WC predicts that BaAgZnAl2 (Imm2) has a density of states within about 0.2 eV of the Fermi energy of 0.659 states/eV per atom. DFT-PBEsol gives MgZnSn2As4 (I-4) (remark: doubtful: the gap is so narrow that the bands may be crossed or inverted) a calculated band gap Eg of 0.14 eV. MACE-MPA-0 (machine-learned potential) gives GaAlB2P4 (Pm) (-2.4% biaxial strain in the (100) plane, other dimensions held) a lowest optical phonon frequency at Γ (imaginary shown as negative) of 56.12 1/cm. DFT-HSE06 predicts that Ag₂CuS₄Sn (Fmm2) has a transverse elastic wave velocity in the polycrystal of 1.847 km/s and a ΘD (elastic) of 220.2 K. r2SCAN+D3(BJ) predicts that Br₆Ca₂Cd (C2/m) has a V/N of 31.2 Å³ per atom. MS1 gives Zn2ZrO4 (Pbam) a calculated Eg^dir of 3.092 eV. vdW-DF2 predicts that PbB2GeO6 (R-3) has a lowest optical phonon frequency at Γ (imaginary shown as negative) of 93.17 1/cm. PET-MAD-S 1.6 (machine-learned potential) gives NbPtRh₂ (P4/mmm) an enthalpy of formation of -0.67 eV/atom. DFT-PBEsol predicts that Ca₂HfP₃SbZr (Pm) (at a pressure of 1 GPa) has a lowest optical phonon frequency at Γ (imaginary shown as negative) of 84.21 1/cm. DFT-HSE06 gives CsK2Au3 (P4/mmm) a calculated band gap Eg of 0.00 eV. PET-MAD-S 1.6 (machine-learned potential) predicts that CaNRh (P4/mmm) has a bulk elastic modulus of 106 GPa. DFT-r2SCAN gives beta-tungsten diphosphide (ε_biax = +2% in the (001) plane) a lattice parameter a of 3.245 Å, a b lattice parameter of 11.40 Å, a c-axis length of 4.928 Å, a density ρ of 8.957 g/cm^3, a ⟨dNN⟩ of 2.280 Å and a minimum first-shell distance around P of 2.167 Å. In experiments on WP2 (Cmc21), a = 3.168, b = 11.165, c = 4.975 Å (295 K, X-ray diffraction, on the paper's own axes). In experiments on unstrained WP2 (MoP2 type, Cmc21), the density is 9.17 g/cm³. DFT-HSE06 gives Hf₂P₆Y₃Zr (C2/m) a V/N of 20.0 Å³ per atom. PBEsol+D3 predicts that rhombohedral indium monoselenide (under uniaxial strain of +3% in the [11̄00] direction, other dimensions fixed) has an energy relative to the unstrained structure of 5.691 meV per atom and a stress along the uniaxial loading direction (positive for tension) of 1.992 GPa. EAM (force field) gives D022 tantalum trialuminide ([100]–[001] shear strain: +2.25%) a lowest optical phonon frequency at Γ (imaginary shown as negative) of 111.3 1/cm. DFT-HSE06 gives HfRu₂Zr (P4/mmm) (constrained to the ZrTaRu₂ lattice) a calculated band gap Eg of 0.00 eV. PET-MAD-S 1.6 (machine-learned potential) gives stannite-type copper cadmium tin selenide (+3% uniaxial strain parallel to [001]) (remark: without LO-TO splitting) a highest-frequency Γ mode without LO–TO splitting of 215 1/cm. DFT-PBEsol gives PdSe2 (P21/c) (at 1 GPa) (remark: doubtful: the cell's symmetry or starting geometry may have kept it from a lower structure) a maximum first-shell Se–neighbour separation r_max of 2.469 Å and a ΔV/V of -2.432 %. SevenNet-l3i5 (machine-learned potential) predicts that CoGeTa (P4/nmm) (+0.75% uniaxial strain parallel to [001]) has an energy relative to the unstrained structure of 0.397 meV per atom and a stress along the uniaxial loading direction (positive for tension) of 1.190 GPa. SevenNet-l3i5 (machine-learned potential) predicts that AuNbTi (P4/nmm) has a lowest optical phonon frequency at Γ (imaginary shown as negative) of 63.32 1/cm. DFT-PBEsol gives CaGe₂Zn₂ (C2/m) a bulk resistivity at room temperature of 58.6 μΩ cm. HSE06+D3 predicts that Sr2SeI2 (P-3m1) has a V/N of 39.7 Å³ per atom. DFT (LDA) gives SSe₂Sn₂Te (P3m1) (remark: doubtful: it relaxed to a cell whose proportions differ from the given one's by over 8%) a V/N of 24.8 Å³ per atom. DFT-r2SCAN gives GeSbScSe₄ (R3m) a calculated band gap Eg of 0.29 eV. PET-OMAD-S+D3(BJ) (machine-learned potential) predicts that AgBa₂Cd₂CuS₅ (Cm) has a modulus of rigidity (Hill average) of 23.66 GPa, a Hill-averaged Young's modulus of 61.83 GPa, a largest normal-mode wavenumber at the simulation cell's Brillouin-zone center of 312.1 1/cm, a mixing energy relative to Ba₂Cu₂Cd₂S₅ and Ba₂Ag₂Cd₂S₅ in the C2/m structure of -0.244 meV per atom, a polycrystalline Poisson's ratio ν (Hill average) of 0.307 and a polycrystalline longitudinal sound velocity of 3.820 km/s. DFT (LDA) gives As₅Ga₄In (Imm2) (remark: doubtful: it includes the strain energy of another functional's geometry) an enthalpy of formation of -0.31 eV/atom. HISS predicts that CdHgSTe (R3m) (remark: doubtful: the gap is so narrow that the bands may be inverted) has a harmonic mean of the directional hole effective masses of 0.128 m_e. DFT-HSE06 predicts that Al₂IrV (P4/mmm) has an enthalpy of formation of -0.59 eV/atom. DFT-r2SCAN gives Cu₅GaZr (P4/mmm) a density ρ of 7.815 g/cm^3, a ⟨dNN⟩ of 2.503 Å, a lattice parameter a of 4.286 Å, a c-axis length of 5.536 Å and an average distance from the Cu site to its first coordination shell of 2.733 Å. DFT-HSE06 gives chalcopyrite MgSiAs2 (I-42d) (+1.6% biaxial strain in the (100) plane, other dimensions held) a calculated band gap Eg of 1.93 eV. Experiment gives unstrained MgSiAs2 (I-42d) a band gap of 1.83 eV. DFT-PBEsol predicts that NaYLuF7 (Amm2) has a lowest optical phonon frequency at Γ (imaginary shown as negative) of -94.61 1/cm, an average electronic part of the relative permittivity of 2.123 and a directionally averaged long-wavelength refractive index of 1.457. DFT-PBEsol predicts that IrLu (P6₃/mmc) has a ΘD (elastic) of 212.1 K. As measured, IrLu (cubic, CsCl type, Pm-3m) has a Debye temperature of 254.7 K (calorimetric, relaxation calorimetry).